Computed values

PBE+D3(BJ) run on Au2CdSiSe4 (space group I-4) finished: formation energy = -0.17 eV/atom
DFT (PBE) run on Cu (space group Fm-3m) finished: volume = 12.0 Å³/atom; vs experiment: volume 11.81 Å³/atom (diffraction)
DFT (PBE) run on NaLaHf2O6 (space group I-42m) (remark: doubtful) finished: mean electron effective mass = 1.47 m_e
DFT (PBEsol) run on SrMg2CO (space group P3m1), -1.6% (10-10) biaxial strain finished: energy relative to the unstrained cell = 3.678 meV/atom, mean in-plane stress, positive in tension = -2.398 GPa
DFT (PBEsol) run on Ti3VO8 (space group P-4m2), under 5 GPa finished: net magnetic moment = 0.08 μB/atom
DFT (PBEsol) run on KAgO (space group I4/mmm), [110]–[001] shear strain: +4.5% (remark: doubtful) finished: hole mass (harmonic mean over directions) = 3.033 m_e
r2SCAN meta-GGA run on Nb2CN (space group P4/mmm), -0.5% (001) biaxial strain finished: lattice constant a = 3.129 Å, lattice constant c = 4.456 Å, density = 8.064 g/cm³, mean distance to the nearest neighbour = 2.212 Å, shortest distance from C to its first shell of neighbours = 2.212 Å, longest distance from C to its first shell of neighbours = 2.228 Å
PW91 run on monoclinic NaOH (space group P2_1/m), +1.5% (010) biaxial strain finished: mean electron effective mass = 0.48 m_e
HSE06 hybrid DFT run on Sc2Ge2O5 (space group P-3m1) finished: theoretical band gap = 1.69 eV
LAK run on HfWTi2O8 (space group Pm), +1% biaxial strain in the (001) plane, other dimensions held (remark: doubtful) finished: density of states within about 0.4 eV of the Fermi level = 0.412 states/eV per atom
rVV10 run on WMoTe4 (space group Pmmn), -0.75% uniaxial strain parallel to [001] (remark: doubtful) finished: hole mass (harmonic mean over directions) = 1.452 m_e
PET-MAD-S 1.6 (machine-learned potential) run on Ge4TeSe3 (space group R3m), +1.2% uniaxial strain along [0001] (remark: doubtful: it relaxed to a cell whose proportions differ from the given one's by over 8%) finished: energy relative to the unstrained cell = 0.174 meV/atom, uniaxial stress, positive in tension = 0.127 GPa